Formula & Symmetry & Case & Functional & Remark & Result & experiment \\
\hline
hexagonal ReSTe & P-6m2, No. 187 & - & DFT-LDA & - & density of states within about 0.2 eV of the Fermi level 0.880 states/eV per atom & - \\
cubic NiS (nickel monosulfide) & Fm-3m, No. 225 & biaxially strained by -1% in the (001) plane & DFT (PBEsol) & doubtful: the result may have an error that comes from the set-up or the analysis & density of states at the Fermi level 0.627 states/eV per atom & - \\
orthorhombic Ge3O6S & Cmcm, No. 63 & pressurized to 1 GPa & rev-vdW-DF2 & - & volume 14.5 Å³ per atom & - \\
monoclinic hafnium dioxide & - & - & r2SCAN meta-GGA & doubtful: it includes the strain energy of another functional's geometry & energy relative to the fluorite structure -84.11 meV/atom & - \\
Al5C3N & P63/mmc & - & DFT (PBEsol) & - & mean electron mass 0.34 electron masses & - \\
orthorhombic Al6TaTi & Cmmm, No. 65 & ε_biax = -3% in the (001) plane, all other strains zero & DFT (PBE) & - & density of states within about 0.2 eV of the Fermi level 0.291 states/eV per atom & - \\
monoclinic AsB3O6 & C2, No. 5 & uniaxial strain ε = +3% along [001] & r2SCAN meta-GGA & - & longest distance from As to its first shell of neighbours 1.766 Å; mean transverse strain -0.045 % & - \\
rhombohedral Cu2GaO8Sc3 & R-3m, No. 166 & biaxially strained by -3% in the (11-20) plane & DFT (PBE) & - & net moment 0.14 μB per atom & - \\
orthorhombic GeO4Zr & Pmn21, No. 31 & - & SevenNet-l3i5 (machine-learned potential) & - & bulk modulus 199 GPa & GeO4Zr (I41/a): bulk modulus 238 GPa \\
trigonal Ga4SSe3 & P3m1, No. 156 & biaxially strained by -3.6% in the (0001) plane & DFT-LDA & without LO-TO splitting & top optical phonon 365 cm⁻¹ & unstrained Ga4SSe3 (alloy, P-6m2): highest zone-centre phonon 324.9 cm⁻¹ (300 K, Raman scattering) \\
monoclinic Al2CuPt & P2/m, No. 10 & biaxially strained by -1.5% in the (001) plane & MACE-MPA-0 (machine-learned potential) & - & volume 14.1 Å³ per atom & - \\
monoclinic AuCuNa4P2 & C2/m, No. 12 & biaxially strained by +3% in the (100) plane & DFT (PBE) & - & lattice constant a 6.805 Å; lattice constant b 8.993 Å; lattice constant c 5.672 Å; density 3.966 g/cm³; mean distance to the nearest neighbour 2.646 Å; shortest distance from P to its first shell of neighbours 2.244 Å & - \\